DFT results

When YSc2Al2N5 in Imm2, No. 44 is calculated with DFT (LDA), the average electron effective mass is 0.28 mₑ.
When Cd4SSe2Te in P4mm, No. 99 is calculated with rev-vdW-DF2, the average volume per atom is 24.0 A^3/atom.
When lutetium scandate (LuScO3) in P3m1, No. 156 is calculated with WC, the average electron effective mass is 1.00 mₑ.
We ran Tersoff (force field) on SiGe7 in P-43m, No. 215 (-0.8% biaxial strain in the (111) plane) and found that its average volume per atom is 22.0 A^3/atom.
We ran DFT-PBEsol on silver chloride (AgCl) in F-43m, No. 216 and found that its average volume per atom is 25.0 A^3/atom. Experiment gives AgCl (Fm-3m) a volume of 21.33 Å³/atom (diffraction).
We ran DFT-PBE on a sheet of VTe2 and found that its mean 2D Young's modulus is 54.46 N/m and its largest single-site spin moment (m_max) is 0.994 μB.
We ran DFT (r2SCAN) on rock-salt cadmium sulfide in Fm-3m, No. 225 (started as rocksalt) (remark: doubtful: it includes the strain energy of another functional's geometry) and found that its energy relative to zinc blende is 84.44 meV per atom.
We ran DFT-PBE on ScGaO3 in R32, No. 155 (R32 order with 12% unlike pairs) (remark: doubtful: it includes the strain energy of another functional's geometry) and found that its E − E(R3c ordering) is -10.28 meV per atom.
When a 2D sheet of WSeTe is calculated with HSE06@PBE, the calculated band gap is 1.89 eV.
When GaBNP in P-6m2, No. 187 (-1% biaxial strain in the (0001) plane) is calculated with PET-OMat-S+D3(BJ) (machine-learned potential) (remark: without LO-TO splitting), the ω_max(Γ) is 1007 1/cm.
We ran DFT (LDA) on Li4AgCl5 in R-3m, No. 166 (+1% uniaxial strain along [11-20]) and found that its average electron effective mass is 0.63 mₑ.
When HfCrFe2 in P4/mmm (-3.6% uniaxial strain along [001], other dimensions held) is calculated with PET-MAD-S 1.6 (machine-learned potential), the wavenumber of the lowest-lying optical phonon at the Brillouin zone centre (negative if imaginary) is 96.10 1/cm.
We ran DFT-PBE on ScBi2AlO6 in R-3, No. 148 and found that its calculated band gap is 2.70 eV.
We ran DFT-PBE on TiWO5 in I4mm, No. 107 (at 20 GPa) (remark: doubtful) and found that its shortest O nearest-neighbour distance is 1.732 Å.
We ran LDA+SOC on a sheet of WReS2Se2 (remark: doubtful) and found that its WF is 4.50 eV.
When SnGeSi14 in P-42m, No. 111 is calculated with PET-OMat-S (machine-learned potential), the C44 is 66.97 GPa, the ν_H is 0.219, the empirical-model Hv is 8.398 GPa, the longitudinal wave velocity of the polycrystalline aggregate is 7.384 km/s, the v_t (polycrystal) is 4.428 km/s and the elastic-constant Debye temperature T_D is 525.4 K.
When ZrNi6Si6 in P6/mmm (-0.75% uniaxial strain along [0001]) is calculated with DFT (r2SCAN), the mean transverse strain ε_trans is 0.198 %.
When GeSiO4 in P-421m, No. 113 is calculated with DFT-PBE, the E_form is -2.00 eV per atom.
When NbBGe2 in P3m1, No. 156 (on the lattice of VBGe2) is calculated with DFT (r2SCAN), the avg. NN distance r_NN is 2.449 Å and the ⟨d⟩ from the Nb site to its 7 NNs is 2.505 Å.
When MoWS4 in P-6m2 (-2% biaxial strain in the (0001) plane) is calculated with DFT (r2SCAN), the calculated band gap is 0.96 eV. Experiment gives unstrained MoWS4 (alloy, P63/mmc) a band gap of 1.4 eV (photoluminescence at ambient conditions).
We ran MACE-MPA-0 (machine-learned potential) on PtNiGeSi in Pm, No. 6 (-1.5% biaxial strain in the (010) plane, other dimensions held) and found that its strain energy is 7.229 meV per atom and its half-trace of the in-plane stress tensor (compression negative) is -5.576 GPa.
We ran LAK on MoNb6N7 in R-3m, No. 166 and found that its calculated band gap is 0.00 eV.
We ran CHGNet 0.3.0 (machine-learned potential) on Zn4S3Se in P3m1, No. 156 (+0.5% biaxial strain in the (11-20) plane) and found that its average volume per atom is 21.1 A^3/atom.
When Sn2GeSiO8 in R3m is calculated with rigid-ion Morse (force field), the average volume per atom is 23.6 A^3/atom.
When Rh3Si2 in P-3m1 (-3% biaxial strain in the (10-10) plane) is calculated with MACE-MPA-0 (machine-learned potential), the average volume per atom is 13.7 A^3/atom.
When delta-tungsten mononitride (+3% biaxial strain in the (0001) plane) is calculated with DFT-PBE (remark: doubtful: the k-mesh, or the interpolation on it, may be too coarse), the DOS near E_F (about ±0.2 eV) is 0.526 states/eV per atom.
We ran DFT-PBE on a 2D sheet of germanium monosulfide (GeS) and found that its calculated minimum direct energy gap is 1.877 eV.
We ran rigid-ion Morse (force field) on BaTiO3 in Amm2 (-2.4% uniaxial strain along [100]) (remark: doubtful) and found that its strain energy is 3.204 meV per atom and its σ (uniaxial, tension positive) is -3.463 GPa.
We ran DFT-PBEsol on KCuH2O2 in Pm, No. 6 and found that its E_form is -0.93 eV per atom.
When SrCaHfSnO6 in F-43m, No. 216 is calculated with HSE06@PBE, the calculated minimum direct energy gap is 5.624 eV.
When Mo4Ag in Fmmm, No. 69 (+3% uniaxial strain along [010], other dimensions held) is calculated with DFT-PBE, the avg. NN distance r_NN is 2.710 Å, the shortest Mo nearest-neighbour distance is 2.693 Å and the longest Mo–neighbour distance in the first coordination sphere is 3.353 Å.
When Hf2N2O in C2/c (-3% biaxial strain in the (001) plane) is calculated with SevenNet-0 (machine-learned potential), the average volume per atom is 12.3 A^3/atom.